Task: estimate the revTPSS result for Hf5Zr3C2N6 (space group Pm).
Answer: calculated band-gap energy 0.00 eV

Q: What does PBE0@PBE give for rhombohedral Bi2Se3 (space group R-3m)?
A: The calculated band-gap energy is 1.26 eV.
As measured, it has a band gap of 0.2 eV (trigonal layered, optical measurement).

Q: What does SCAN give for NaLaHfSnO6 (space group I-4)?
A: The calculated band-gap energy is 4.79 eV.

Task: estimate the hybrid DFT (HSE06) result for the (11-20) surface of Mg3ZnO4 (space group R-3m) (4.5 Å film).
Answer: calculated band-gap energy 2.08 eV

Task: estimate the DFT (PBE) result for MgCrO4 (space group Cmcm).
Answer: calculated band-gap energy 2.24 eV

Task: estimate the hybrid DFT (HSE06) result for wurtzite InAs(10-10) surface (15.1 Å film).
Answer: calculated band-gap energy 0.92 eV
Experiment gives InAs (wurtzite, P63mc) a band gap of 0.48 eV (nanostructure, 10 K, polarized photocurrent spectroscopy).

Q: What does DFT (PBEsol) give for Ta3Ge4Si2 (space group C222)?
A: The calculated band-gap energy is 0.00 eV.

Task: estimate the HSE06@PBE result for a sheet of PbO (space group Pmn21) (2 layers).
Answer: calculated band-gap energy 2.93 eV
Experimentally, bulk PbO (tetragonal, P4/nmm) has a band gap of 1.9 eV (indirect).

Q: What does HSE06@PBE give for antifluorite Li2Te(1 1 1) surface (space group Fm-3m) (11.2 Å film)?
A: The calculated band-gap energy is 3.49 eV.

Task: estimate the HSE06@PBE result for Mo3Se2S4 (space group P1).
Answer: calculated band-gap energy 1.22 eV

Q: What does DFT (PBEsol) give for CoCuAl4 (space group P4/mmm)?
A: The calculated band-gap energy is 0.00 eV.

Q: What does hybrid DFT (HSE06) give for ordered Hf0.5Zr0.5Se2(1 0 0) surface (space group I-4m2) (5.3 Å film)?
A: The calculated band-gap energy is 1.60 eV.

Task: estimate the PBE+D3 result for InGaAlAs3(1 0 0) surface (space group Imm2) (8.2 Å film).
Answer: calculated band-gap energy 0.97 eV

Task: estimate the DFT (PBEsol) result for In4Al2B2SbAs7 (space group Amm2).
Answer: calculated band-gap energy 0.15 eV

Task: estimate the DFT (PBEsol) result for the (111) surface of Cs2SnI6 (space group Fm-3m) (7.0 Å film).
Answer: calculated band-gap energy 0.67 eV

Q: What does HSE06@PBE give for ordered InTe0.5Se0.5 (space group Cm)?
A: The calculated band-gap energy is 0.86 eV.

Q: What does HSE03 give for a sheet of ordered Cd0.5Zn0.5Cl2?
A: The calculated band-gap energy is 5.21 eV.

Task: estimate the DFT (r2SCAN) result for η-TiNi3 (space group P63/mmc).
Answer: calculated band-gap energy 0.00 eV

Task: estimate the PBEsol+SOC result for LaPd2Ge2(1 0 0) surface (space group I4/mmm) (4.4 Å film).
Answer: calculated band-gap energy 0.00 eV
In experiments on bulk LaPd2Ge2 (I4/mmm), the band gap is 0 eV (a metal, no gap).

Q: What does HSE06@PBE give for a sheet of Sb2Se3 (space group Pnma) (4 layers)?
A: The calculated band-gap energy is 1.23 eV.
Measurements on bulk Sb2Se3 (orthorhombic, Pnma) find a band gap of 1.2 eV.

Q: What does DFT (PBEsol) give for a (001) film of SiO2 (about 8 Å thick)?
A: The calculated band-gap energy is 2.36 eV.

Task: estimate the DFT (r2SCAN) result for the (11-20) surface of Ti4C3N (space group R-3m) (7.6 Å film).
Answer: calculated band-gap energy 0.00 eV

Task: estimate the DFT (PBE) result for HfPtGe2(1 0 0) surface (space group Pmn21) (7.7 Å film).
Answer: calculated band-gap energy 0.00 eV

Q: What does DFT (PBE) give for Sn2CGe(11-20) surface (space group R3m) (3.9 Å film)?
A: The calculated band-gap energy is 0.53 eV.

Q: What does PBE+D3(BJ) give for a sheet of BiSbSeTe2 (space group R3m) (1 layer)?
A: The calculated band-gap energy is 0.75 eV.

Q: What does DFT (LDA) give for Cu2InAlSe4 (space group P-3m1)?
A: The calculated band-gap energy is 0.43 eV.

Q: What does HSE06@PBE give for InGa5Al2As8 (space group Pm)?
A: The calculated band-gap energy is 1.31 eV.

Task: estimate the HSE06@PBE result for monoclinic InSe.
Answer: calculated band-gap energy 1.04 eV
Experiment gives InSe (layered bulk crystal, polytype not specified, R3m) a band gap of 1.35 eV (optical transmission).

Task: estimate the HSE06@PBE result for Li3AgC2O6 (space group P1).
Answer: calculated band-gap energy 4.17 eV

Task: estimate the DFT (PBEsol) result for ordered Hf0.75Ti0.25O2 (space group C222).
Answer: calculated band-gap energy 3.05 eV

Task: estimate the DFT (LDA) result for ordered Si1.5Sn0.25Ge0.25C (space group P1).
Answer: calculated band-gap energy 0.00 eV

Task: estimate the DFT (PBEsol) result for Pt2GaSb(1 0 0) surface (space group Pmn21) (3.8 Å film).
Answer: calculated band-gap energy 0.00 eV